GGA-PBEsol gives tetragonal HfSnGe₂O₈ (space group I-4, no. 82) (+0.8% strain applied along the [001] axis) an average volume per atom of 10 Å3/atom.
MACE-MPA-0 (machine-learned potential) gives tetragonal Fe₂Co₂Ni (space group I4mm, no. 107) (shear strain of +1.2% between the [110] and [001] directions) a strain energy E_s of 0.680 meV atom⁻¹ and a τ of 1.568 GPa.
GGA-PBEsol predicts that tetragonal Cr₃GaP (space group P-42₁m, no. 113) has a density ρ of 6.424 g/cm^3, a mean nearest-neighbour distance of 2.288 Å, a lattice parameter a of 5.300 Å, a unit-cell parameter c of 4.723 Å and an average Ga-site bond length (14 nearest neighbors) of 2.811 Å.
Experiment gives unstrained PbTiO3 (perovskite, P4mm) a static permittivity of 200 (approximate value). GGA-PBEsol predicts that tetragonal lead titanate (space group P4mm, no. 99) ((110)-plane biaxial strain: -1%) has a static relative permittivity of 86.
r²SCAN predicts that orthorhombic NaCoVO₄ (space group Cmcm, no. 63) has a net magnetic moment μ of 0.0 μB per atom.
GGA-PBEsol gives monoclinic Sr₂HfRuO₆ (space group C2/m, no. 12) a lattice parameter a of 9.749 Å, a unit-cell edge length b of 5.626 Å, a unit-cell parameter c of 5.672 Å, a density ρ of 7.215 g/cm^3, a mean nearest-neighbour distance of 2.097 Å and an angle β between the conventional lattice vectors a and c of 125.4 deg.
LDA gives monoclinic HfSnSe₂Te₂ (space group Pm, no. 6) ((100)-plane biaxial strain: -2.4%) a DOS near E_F (about ±0.2 eV) of 0.219 states/eV per atom.
GGA-PBEsol gives trigonal NbSiC₂ (space group P3m1, no. 156) an enthalpy of formation of 0.1 eV/atom.
LDA gives trigonal PbSi₅C₅Sn (space group P3, no. 143) (lattice parameters set to GeSi₅C₅Sn values) a computed E_g (direct) of 1.344 eV.
LAK gives hexagonal Co₆ZrSiGe₅ (space group P6mm, no. 183) (+3% (0001) biaxial strain, out-of-plane dimension fixed) a strain energy E_s of 25.94 meV atom⁻¹ and an average in-plane stress (tensile positive) of 9.552 GPa.
PET-OMat-S (machine-learned potential) predicts that tetragonal BaPd₂P₂ (space group P4/mmm, no. 123) has a softest optical mode frequency at q = 0 (negative if unstable) of 78.62 cm⁻¹.
GGA-PBEsol gives orthorhombic MnPtTe₂ (space group Imm2, no. 44) ((001)-plane biaxial strain: +1.2%) a lattice parameter a of 4.159 Å, a unit-cell edge length b of 11.10 Å, a unit-cell parameter c of 7.400 Å, a density ρ of 9.826 g/cm^3, a mean nearest-neighbour distance of 2.753 Å and a minimum distance from Mn to its nearest neighbors of 2.724 Å.
AM05 gives cubic Sr₂TiFeO₆ (space group Fm-3m, no. 225) (lattice parameters set to Sr₂HfFeO₆ values) a net magnetic moment μ of 0.3 μB per atom.
HSE06@PBE gives trigonal SnHfS₄ (space group P3m1, no. 156) (lattice parameters set to SnPtS₄ values) a computed band gap E_g of 1.4 eV.
LDA gives LaRu3As2 (space group P6/mmm) (+1.6% biaxial strain in the (0001) plane) a DOS near E_F (about ±0.2 eV) of 0.656 states/eV per atom.
rev-vdW-DF2 predicts that a nanosheet of ordered SnCdS₁.₅Te₀.₅ has an enthalpy of formation of -0.3 eV/atom.
LDA predicts that chalcopyrite silver aluminum selenide (space group I-42d, no. 122) (lattice parameters set to AgGaSe₂ values) has an orientationally averaged effective hole mass (harmonic average) of 0.302 m0.
GGA-PBE gives hexagonal Au₂In (space group P6₃/mmc, no. 194) (under an applied pressure of 2.5 GPa) a DOS near E_F (about ±0.2 eV) of 0.264 states/eV per atom.
GGA-PBEsol gives cubic SnZn₃Hf₄O₁₂ (space group Im-3, no. 204) a lattice parameter a of 7.778 Å, a density ρ of 8.616 g/cm^3, a mean nearest-neighbour distance of 2.079 Å, a minimum distance from O to its nearest neighbors of 2.034 Å and a maximum first-shell O–neighbour separation r_max of 2.074 Å.
GGA-PBE gives a sheet of TiZrPTe2 a lattice parameter a of 3.740 Å, a unit-cell edge length b of 6.498 Å, a mean nearest-neighbour distance of 2.669 Å and a vertical height h between the lowest and highest atoms of 6.602 Å.
LDA predicts that orthorhombic ordered Ga₀.₂Al₀.₈P (space group Imm2, no. 44) has a density ρ of 2.752 g/cm^3, a mean nearest-neighbour distance of 2.351 Å, a lattice parameter a of 3.845 Å, a unit-cell edge length b of 19.21 Å, a unit-cell parameter c of 5.431 Å and an average P-site bond length (4 nearest neighbors) of 2.353 Å.
LDA gives hexagonal ordered WS₀.₅Se₁.₅ (space group P-6m2, no. 187) an average volume per atom of 19 Å3/atom.
PBE+U gives monoclinic Ba₃MnO₄F (space group C2/c, no. 15) an enthalpy of formation of -2.9 eV/atom.
GGA-PBEsol predicts that La2FeAlO6 (space group Fm-3m) (at 6 GPa) (remark: doubtful: the cells may be in different spin or electronic states, so their differences needn't come from the stated change) has a net magnetic moment μ of 0.3 μB per atom.
GGA-PBEsol gives monoclinic ordered Al₀.₅In₀.₅N (space group Cm, no. 8) ((001)-plane biaxial strain: -0.75%) (remark: doubtful) a static relative permittivity of 11.
PBE+D3 gives trigonal AlBNP (space group P3m1, no. 156) an enthalpy of formation of -0.8 eV/atom.
vdW-DF-C09 predicts that hexagonal MoReS₄ (space group P-6m2, no. 187) has a computed band gap E_g of 0.0 eV.
MACE-MPA-0 (machine-learned potential) gives trigonal Fe₄Ta₂O₉ (space group P-3c1, no. 165) ((0001)-plane biaxial strain: +1.5%) an average volume per atom of 12 Å3/atom.
GGA-PBEsol predicts that LiRhPtBi (space group F-43m) (on the lattice of LiRhCuBi) has a DOS near E_F (about ±0.2 eV) of 0.889 states/eV per atom and a mean Fermi velocity ⟨v_F⟩ of 3.095 10⁵ m/s.
LDA gives Ag7In3 (space group P3m1) (-2.25% biaxial strain in the (0001) plane) an average volume per atom of 18 Å3/atom.
GFN1-xTB (tight binding) gives HfTi3C3N (space group R3m) a softest optical mode frequency at q = 0 (negative if unstable) of 97.70 cm⁻¹.
When SiO2 (P42/mnm) is measured, the highest zone-centre phonon is 966.2 cm⁻¹ (Raman). GGA-PBEsol predicts that rutile-type silica (remark: without LO-TO splitting) has a highest phonon wavenumber at q = 0 (without LO–TO splitting) of 926 cm⁻¹.